DFT results

compound	symmetry	theory	theoretical band gap [eV]	expt.
cubic strontium hafnate	-	PBE0@PBE	6.23	band gap 6.1 eV (cubic perovskite)
ordered Cd<sub>0.5</sub>Zn<sub>0.5</sub>Se	P-4m2, no. 115	PBE+U	0.85	Cd0.5Zn0.5Se (alloy, F-43m): band gap 2.1 eV (experimental value quoted from Adachi's 2009 compilation)